Simulation summary

At the PBEsol level, LuScO2Br2 in P4mm shows a computed Eg of 3.41 eV.

According to SevenNet-l3i5 (machine-learned potential), MgSiNi3 in Pm-3m (remark: without LO-TO splitting) has a highest Γ-point phonon frequency of 649 cm⁻¹.

According to PBE, LiBaTiBiO6 in F-43m (at a pressure of 12 GPa) has an a-axis length of 7.961 Å, a ρ of 6.543 g cm⁻³, a mean nearest-neighbour distance of 2.116 Å and a mean distance d_avg of the 12 nearest atoms from the Li site of 2.816 Å.

At the rev-vdW-DF2 level, W4PCl in P4mm shows a DOS within ~0.2 eV of EF of 0.686 states/eV per atom.

According to HSE06, copper(I) selenide (Cu2Se) in Pn-3m (at a pressure of 4.5 GPa) has a computed minimum direct band gap of 2.769 eV. When Cu2Se (fluorite, Fm-3m) at ambient pressure is measured, the band gap is 1.2 eV (300 K, direct, uncertain).

According to PBEsol, HfWTi2O8 in Cm (+4.5% uniaxial strain along [010]) has a volume of 13.0 A^3/atom.

According to PBE+D3(BJ), 2H-tin disulfide in P-3m1 (under biaxial strain of -0.5% in the (0001) plane) has an a-axis length of 3.652 Å, a cell length c of 5.804 Å, a ρ of 4.529 g cm⁻³, a mean nearest-neighbour distance of 2.579 Å, a minimum first-shell coordination distance d_min of Sn of 2.579 Å and a distance from tin to the furthest atom in its first coordination sphere of 2.579 Å. In experiments on unstrained SnS2 (P-3m1), the density is 4.49 g/cm³. In experiments on unstrained SnS2 (trigonal layered, P-3m1), a = 3.646, c = 5.893 Å (single crystal, single-crystal XRD).

At the PBEsol level, Cd3In2Ge3C2 in P-6m2 (at a pressure of 3 GPa) shows a DOS within ~0.2 eV of EF of 0.333 states/eV per atom.

At the r2SCAN level, ZrTa2C3 in P21/m shows a volume of 11.7 A^3/atom.

According to SCAN, a 2D sheet of SnCdSe2 (cell parameters taken from SnHgSe2) has a hole effective mass mh* harmonically averaged over directions of 0.638 m_0.

At the PBEsol level, rutile chromium dioxide in P42/mnm (+1.5% [001] uniaxial strain) shows a magnetization M of 0.67 Bohr magnetons per atom. Experiment gives unstrained CrO2 (P42/mnm) a saturation moment per atom of 0.69 μB (0 K).

At the PBE+D4 level, AuBiO2 in P4mm (cell parameters taken from AgBiO2) (remark: doubtful) shows a DOS within ~0.2 eV of EF of 0.205 states/eV per atom.

At the LDA level, β-silicon carbide (at a pressure of 10 GPa) shows a volume of 9.7 A^3/atom. When SiC (F-43m) at ambient pressure is measured, the volume is 10.35 Å³/atom (diffraction).

At the CHGNet 0.3.0 (machine-learned potential) level, Sr2TiMoO6 in P4/mmm shows a volume of 13.0 A^3/atom.

At the HSE06@PBE level, ordered Ga0.5Al0.5As0.5Sb0.5 in P3m1 (-0.8% [0001] uniaxial strain) shows a computed minimum direct band gap of 0.744 eV.

According to PBEsol, TaNbO5 in P21/m has a hole effective mass mh* harmonically averaged over directions of 2.280 m_0.